At the PBE0 level, KLaTi2O6 (Amm2) (on the lattice of KLaZr2O6) shows a theoretical band gap Eg of 4.54 eV.
According to WC, AgAl (P-6m2) (+1.6% biaxial strain in the (0001) plane) has a theoretical band gap Eg of 0.00 eV.
At the r²SCAN level, wurtzite ZnS (P63mc) shows a theoretical band gap Eg of 2.81 eV. In experiments on ZnS (P63mc), the band gap is 3.91 eV (2H, 2 K, gap at Gamma).
According to PBEsol, Ga4PAs3 (Pc) (+2% biaxial strain in the (010) plane) has a theoretical band gap Eg of 0.36 eV. In experiments on Ga4PAs3 (alloy, F-43m), the band gap is 1.72 eV (film, photoluminescence).
According to PBEsol, MnS (R-3m) has a theoretical band gap Eg of 0.35 eV.
At the PBEsol level, cerussite (PbCO3) (Pnma) (on the lattice of CaCO3) shows a theoretical band gap Eg of 2.66 eV. As measured, unstrained PbCO3 (Pnma) has a band gap of 4.4 eV.
At the LDA level, TiTaCo3Al3 (Pmm2) (at 1.5 GPa) shows a theoretical band gap Eg of 0.00 eV.
According to PBE, Mg2PI (P3m1) (on the lattice of Mg2PBr) has a theoretical band gap Eg of 2.19 eV.